Calculated properties

* BN* dissociation to B* and N* on the Al-terminated RuAl(100) surface: rev-vdW-DF2 (remark: not checked against measurements) reaction energy with each species adsorbed separately 1.43 eV
* the gas-phase dissociation InMe(OH)2 → In(OH)2 + CH3: ωB97M-V//ωB97X-D3(BJ) (remark: not checked against measurements) energy required to break the bond at T = 0 K 2.69 eV
* O-transfer step from adsorbed RhO2 to the Rh(211) surface, RhO2* → RhO* + O*: optB88-vdW//rev-vdW-DF2 (remark: this method puts whole depositions too far uphill) reaction energy with each species adsorbed separately -0.25 eV
* silicon (100) surface in the 2×1 reconstruction with one fluorine atom at each end of every dimer, etch step (*O)(*Si)(*SiF)SiF + HF(g) → (*O)(*Si)SiF2 + *SiHF (HF breaking the Si-Si dimer bond; O inserted in one of its back bonds), lateral cell size: 1.18 nm²: r2SCAN+rVV10 change in outward dipole moment per cell from the initial surface to the transition state 0.11 e Å, Hirshfeld atomic charge q(F) of the reacting atom at the TS -0.07 e, Hirshfeld atomic charge q(H) of the reacting atom at the TS 0.10 e, change in surface-normal dipole per cell with products adsorbed vs. the pre-reaction surface (outward positive) 0.09 e Å
* hydrogen interstitial defect in a-Ga-Zn-O, Ga/Zn = 2/1, charge -1, hydroxyl O bonded to Ga at 1.85 and 1.90 Å, next O at 1.71 Å from H: r2SCAN (remark: a learned potential made the glass; this method's wavenumbers just missed their lab check) O-H stretching frequency in the harmonic approximation 3090 cm^-1, oxygen–hydrogen bond length 0.997 angstrom, Bader charge of H 0.64 e
* gas-phase reaction Mo(CH2CHCHCH2)3 → Mo(CH2CHCHCH2)2 + CH2CHCHCH2: a collision-limit estimate on CCSD(T)//PBE0-D3(BJ) with Lindemann falloff (remark: not checked against measurements; a ground state's spin is unsure; the products need a change of spin) common logarithm of an upper bound to k in s⁻¹ at 300 °C, N2 bath gas at 100 Pa 4.5
* L10 CuAu: RPBE + Boltzmann transport with electron-phonon scattering (remark: the same calculation in r2SCAN missed its lab check on Hall coefficients for a constant mean free path; the lattice has imaginary phonons at 295 K in one or more functionals) low-field ordinary Hall constant at 295 K for a field applied along the a direction (positive if hole-like) -0.502 ×10⁻¹⁰ m³/C, initial slope dρ_H/dB of the ordinary Hall resistivity at 295 K for B ∥ c (negative if electron-like) -0.122 ×10⁻¹⁰ m³/C, directional mean of the ordinary Hall coefficient for ωcτ ≪ 1 at 295 K (RH < 0 for electrons) -0.375 ×10⁻¹⁰ m³/C, μ_Hall (295 K, e-ph scattering only, from direction-averaged quantities) 11 cm2/V·s
* Zr2Ni2Sn (P4/mbm): r2SCAN a 7.078 angstrom, lattice parameter c 3.409 angstrom [experiment: a = 7.066, c = 3.414 Å (diffraction)]